MgBe<sub>3</sub>SeTe<sub>3</sub> [Amm2] / HSE06 / volume: 23.7 A^3/atom
V<sub>5</sub>Tl [Cmmm] / HSE06 / volume: 14.5 A^3/atom
ordered AlP<sub>0.75</sub>As<sub>0.25</sub> [R3m] / LDA / volume: 20.7 A^3/atom
ordered Mg<sub>0.5</sub>Cd<sub>0.5</sub>S [P3m1] / LDA / volume: 23.2 A^3/atom
CsCl-type VRu / r2SCAN / volume: 13.3 A^3/atom [experiment: volume = 13.50 Å³/atom (diffraction)]
Ta3Cr7FeAl [P3m1] / r2SCAN / volume: 13.2 A^3/atom
SrZnF4 [Cmcm] / r2SCAN / volume: 14.1 A^3/atom [experiment: SrZnF4 (I41/a): volume = 14.42 Å³/atom (diffraction)]
V3Mn4Si [R-3m], -1% uniaxial strain along [1-100] / PBEsol / volume: 11.2 A^3/atom
PdRu [P-3m1] / SevenNet-l3i5 (machine-learned potential) / volume: 14.8 A^3/atom
Co<sub>4</sub>Pd<sub>4</sub>PtNi<sub>4</sub> [I4/m] / PET-OMat-S (machine-learned potential) / volume: 12.7 A^3/atom
BaTlO3 [Pm-3m] / TPSS / volume: 16.1 A^3/atom
Y2ZnSi [P4/mmm] / HSE06 / volume: 21.9 A^3/atom